Simulation summary

HSE06+D3(BJ) gives NS2 in P42nm (at 4 GPa) a theoretical band gap of 1.7 eV. r²SCAN gives intermetallic Ta4IrCd3 in Pmmm a volume per atom of 18 Å3/atom. mBEEF predicts that Ac2 Hf1 N2 O2 in I4/mmm has a median photon energy hν for optical transitions of 7.191 eV. SG4 gives zirconium titanium oxide (ZrTi3O8) in Pm a hole effective mass (harmonic mean over directions) of 1.515 m₀. r²SCAN gives cesium hexafluorohafnate (Cs2HfF6) in Fm-3m a CBM effective mass of 0.49 m₀. HSE12 gives scandium phosphide (ScP) in P-6m2 (uniaxially strained by +3% along [11-20]) a theoretical band gap of 0.0 eV. As measured, unstrained ScP (Fm-3m) has a band gap of 1.1 eV. TM gives Na2FeRuO6 in R-3 a density of states within about 0.2 eV of the Fermi energy of 0.564 states/eV per atom, a near-E_F spin polarization of 21.98 % and a largest on-site spin moment of 2.163 Bohr magnetons. MEAM (force field) gives Cr3Ni in Pm-3n an isotropic shear modulus μ (Hill approximation) of 111.7 GPa, an aggregate Young's modulus Y (VRH) of 281.9 GPa, a C11 of 457.3 GPa, a C12 of 67.25 GPa, a C44 of 75.54 GPa and a Poisson's ratio ν_H in the Hill approximation of 0.262. r²SCAN predicts that titanium oxide (Ti6O) in P-31m ((11-20)-plane biaxial strain: -3.6%, cell clamped out of plane) (remark: doubtful) has a strain energy of 44.49 meV atom⁻¹. GGA-PBEsol gives intermetallic Co2NiSn in P4/mmm (remark: doubtful: it relaxed to a cell whose proportions differ from the given one's by over 8%) a volume per atom of 12 Å3/atom. SevenNet-l3i5 (machine-learned potential) gives Cu2CdGeTe4 in Ama2 a formation enthalpy of -0.2 eV atom⁻¹. HSE06+D3(BJ) gives S3 Se1 Si2 in Fmm2 (under 12 GPa pressure) a density of states within about 0.2 eV of the Fermi energy of 0.268 states/eV per atom. PET-OMat-S (machine-learned potential) gives HfZr2VN4 in Cm (-1.5% uniaxial strain along [100]) a volume per atom of 11 Å3/atom. HSE gives Fe4IrRhSi2 in P-4m2 a density of states within about 0.2 eV of the Fermi energy of 0.296 states/eV per atom, a near-E_F spin polarization of 2.81 % and a largest on-site spin moment of 3.214 Bohr magnetons. PET-OMAD-S (machine-learned potential) predicts that WSiC2 in P63mc has a formation enthalpy of 0.3 eV atom⁻¹. r²SCAN predicts that intermetallic V6RuCo in Pm-3 has a volume per atom of 13 Å3/atom. HSE predicts that barium strontium titanium oxide (Ba3SrTi4O10) in I4/mmm has a volume per atom of 14 Å3/atom. DFT-LDA gives Re1 S2 Se2 W1 in P-6m2 a formation enthalpy of -0.5 eV atom⁻¹. GGA-PBEsol predicts that Sc2Ge2O7 in C2/c (remark: doubtful) has a hole effective mass (harmonic mean over directions) of 2.796 m₀. GGA-PBEsol gives ZnSiSe in P3m1 a formation enthalpy of 0.0 eV atom⁻¹. GGA-PBEsol predicts that K2BiRuO6 in Fm-3m (on the lattice of K2NbRuO6) has a density of states within about 0.2 eV of the Fermi energy of 0.326 states/eV per atom, a near-E_F spin polarization of 65.78 %, an isotropic shear modulus μ (Hill approximation) of 105.7 GPa, an aggregate Young's modulus Y (VRH) of 270.0 GPa, a C11 of 464.0 GPa and a C12 of 71.54 GPa. HSE06+D3(BJ) predicts that C14H8ClNO2 in P212121 (remark: doubtful: the cell isn't fully relaxed) has a volume per atom of 11 Å3/atom. As measured, it has a volume of 10.99 Å³/atom (294 K, diffraction). r²SCAN gives calcium silver phosphide (CaAg4P2) in Cmmm a volume per atom of 18 Å3/atom. PET-OMat-S (machine-learned potential) gives intermetallic Cu2Al3 in P-3m1 (+1.6% (10-10) biaxial strain) a strain energy of 3.646 meV atom⁻¹ and a mean in-plane stress σ_∥ (positive = tensile) of 2.443 GPa. PET-OMAD-S (machine-learned potential) predicts that As3 Cd1 In2 P1 Sn1 in Cm (Cm-ordered, unlike-pair fraction 50%) has a total energy minus that of the Cm configuration in which 67% of pairs are unlike of 9.333 meV atom⁻¹. GGA-PBEsol gives intermetallic VMnCo4Ga2 in R3m (R3m-ordered, unlike-pair fraction 25%) a density of 8.745 g cm⁻³, a mean nearest-neighbour (NN) spacing of 2.416 angstrom, a unit-cell edge length a of 4.010 angstrom and a lattice parameter c of 39.36 angstrom. vdW-DF3-opt2 predicts that bismuth aluminum oxide (BiAlO3) in R3m has a theoretical E_g^dir of 2.910 eV. SCAN+rVV10 gives HfTa2NiSi4 in Pmm2 (at 3 GPa) a density of states within about 0.2 eV of the Fermi energy of 0.321 states/eV per atom. r²SCAN+rVV10 gives D0a NbNi3 (uniaxially strained by -2% along [100]) a theoretical band gap of 0.0 eV. v2-sregTM predicts that C2 Se1 Sn1 Ta4 in P-6m2 (uniaxially strained by +3% along [1-100]) has a theoretical band gap of 0.0 eV. GGA-PBEsol predicts that intermetallic Mn3Sn2 in Pnma (-0.75% (001) biaxial strain) has a density of states within about 0.4 eV of the Fermi energy of 0.942 states/eV per atom, a near-E_F spin polarization of -5.74 %, a largest on-site spin moment of 2.356 Bohr magnetons, a strain energy of 1.329 meV atom⁻¹ and a mean in-plane stress σ_∥ (positive = tensile) of -1.881 GPa. As measured, unstrained Mn3Sn2 (Pnma) has an ordered moment of 2.3 μB (powder, for Mn, neutron diffraction at low temperature). GGA-PBEsol predicts that Au3Mg4 in I4/mmm (+3.6% biaxial strain in the (110) plane, other dimensions held) has a density of states within about 0.2 eV of the Fermi energy of 0.324 states/eV per atom, a strain energy of 23.70 meV atom⁻¹ and a mean in-plane stress σ_∥ (positive = tensile) of 5.217 GPa.